Computed values

Within PET-OMat-S (machine-learned potential), Nb₃VC₂ (space group No. 156) (under +3.6% shear between [0001] and [112̄0]) is found to have a wavenumber of the lowest-lying optical phonon at the Brillouin zone centre (negative if imaginary) of 48.57 1/cm.
Pd₃AuCu₄ (space group No. 25) (ε = -3% along [001], all other strain components zero) was studied in GGA-PBEsol (remark: doubtful), where its σ_uniaxial (tensile > 0) equals -9.835 GPa.
Within GGA-PBEsol, a sheet of InGaS2 (on the lattice of InGaSe2) (remark: without LO-TO splitting) is found to have a highest-frequency Γ mode without LO–TO splitting of 294 1/cm.
Mg₂PrCu₉ (space group No. 194) was studied in LDA, where its calculated bandgap energy equals 0.00 eV.
LiCd (space group No. 221) was studied in PET-OMat-S (machine-learned potential), where its volume equals 18.4 Å^3/atom.
germanium carbide (GeC) (space group No. 156) (-4.5% (0001) biaxial strain, out-of-plane dimension fixed) was studied in r²SCAN, where its average nearest-neighbour interatomic distance equals 1.909 Å, its minimum first-shell coordination distance d_min of Ge equals 1.908 Å and its distance from germanium to the furthest atom in its first coordination sphere equals 1.953 Å.
Within GGA-PBEsol, NaNbO3 (space group Amm2) is found to have a volume of 12.4 Å^3/atom. Experimentally, NaNbO3 (Pbcm) has a volume of 11.89 Å³/atom (diffraction).
Within PET-MAD-S 1.6+D3(BJ) (machine-learned potential), 1T-SnSe2 (space group P-3m1) is found to have a wavenumber of the lowest-lying optical phonon at the Brillouin zone centre (negative if imaginary) of 116.1 1/cm.
Within GGA-PBEsol, Cu₆GaSn (space group No. 25) (remark: doubtful: the k-mesh, or the interpolation on it, may be too coarse) is found to have a density of states within about 0.2 eV of the Fermi energy of 0.281 states/eV per atom.
Within PBE+D4, zinc-blende GaAs (space group F-43m) (-1% biaxial strain in the (110) plane) is found to have a calculated min. direct gap of 0.435 eV. Experimentally, unstrained GaAs (F-43m) has a band gap of 1.43 eV (bulk).
Within PBE+D3(BJ), Pb₃SiGe₄ (space group No. 156) is found to have a formation energy of 0.31 eV per atom.
Within GGA-PBE, a 2D slab of TiZrBi₂Br₂ is found to have a net magnetic moment μ of 0.07 Bohr magnetons per atom.
Within PBE0@PBE, Cs₂InBiBrCl₅ (space group No. 107) (-0.75% [001] uniaxial strain) is found to have a calculated min. direct gap of 2.504 eV.
Within HSE06@PBE, InAlPAs (space group Pmm2) (at 2 GPa) is found to have a calculated min. direct gap of 1.774 eV.
Within PET-OMAD-S+D3(BJ) (machine-learned potential), Sr₃P₄ (space group No. 43) is found to have a formation energy of -1.05 eV per atom.
A 2D slab of Mo₂SeS₃ (uniaxial strain εxx = +1.2%, x ∥ shortest lattice vector) was studied in GLLB-SC, where its average electron effective mass equals 0.46 m_e.
Within HSE06@PBE, a 2D slab of WSeTe (uniaxial strain εxx = +0.5%, x ∥ shortest lattice vector) is found to have an EA of 3.08 eV.
alpha-diboron trioxide (space group No. 152) was studied in GGA-PBEsol, where its average electron effective mass equals 1.62 m_e.
Within PET-OMAD-S (machine-learned potential), C₅Si₉ (space group No. 160) is found to have a volume of 12.3 Å^3/atom.
Within PBE+D3, a 2D slab of As₂STe₂ (remark: doubtful) is found to have an EA of 5.15 eV.
Within GGA-PBE, MgZnO₂ (space group No. 156) (P3m1-ordered, unlike-pair fraction 17%) is found to have a formation energy of -2.05 eV per atom.
Within GGA-PBE, Nb₂CN (space group No. 25) (+2% (100) biaxial strain, out-of-plane dimension fixed) is found to have a wavenumber of the lowest-lying optical phonon at the Brillouin zone centre (negative if imaginary) of 169.0 1/cm.
SnSi3Ge4 (space group R3m) (-3.6% biaxial strain in the (10-10) plane) was studied in LDA (remark: doubtful), where its strain energy equals 30.16 meV per atom.
Within MS2, stannite Ag₂CoSnS₄ is found to have a net magnetic moment μ of 0.37 Bohr magnetons per atom.
Within CHGNet 0.3.0 (machine-learned potential), a 2D slab of Hf₂SSe₃ (in-plane strain: +3%, biaxial) (remark: without LO-TO splitting) is found to have a highest-frequency Γ mode without LO–TO splitting of 227 1/cm.
Within GGA-PBE, H₂NiSO₅ (space group No. 15) (+2% [001] uniaxial strain) is found to have a distance from sulfur to the furthest atom in its first coordination sphere of 1.508 Å and an avg. transverse strain εT of -0.525 %.
Zr₃TiO₈ (space group No. 38) was studied in r²SCAN, where its formation energy equals -3.56 eV per atom.
AlB2-type HfB2 (space group P6/mmm) was studied in r2SCAN+rVV10, where its density of states within about 0.2 eV of the Fermi energy equals 0.095 states/eV per atom, its VRH shear modulus G equals 258.7 GPa, its VRH Young's modulus equals 585.1 GPa, its C11 equals 633.8 GPa, its C12 equals 63.26 GPa and its C13 equals 129.7 GPa. In experiments on HfB2 (P6/mmm), the shear modulus is 228 GPa and the Young's modulus is 480 GPa (hexagonal).
AlTaO₂Se₂ (space group No. 65) was studied in PET-OMat-S (machine-learned potential) (remark: without LO-TO splitting), where its highest-frequency Γ mode without LO–TO splitting equals 569 1/cm.
Within AM05, CdZnO₂ (space group No. 156) (5 GPa) (remark: without LO-TO splitting) is found to have a highest-frequency Γ mode without LO–TO splitting of 578 1/cm.
scandium (Sc) (space group No. 225) was studied in GGA-PBE, where its bulk modulus B0 equals 52 GPa. In the lab, Sc (P63/mmc) shows a bulk modulus of 57 GPa (293 K, adiabatic).
Within GGA-PBEsol, LiAu₃ (space group No. 221) is found to have a volume of 15.8 Å^3/atom. Experimentally, LiAu3 (Pm-3m) has a volume of 15.68 Å³/atom (diffraction).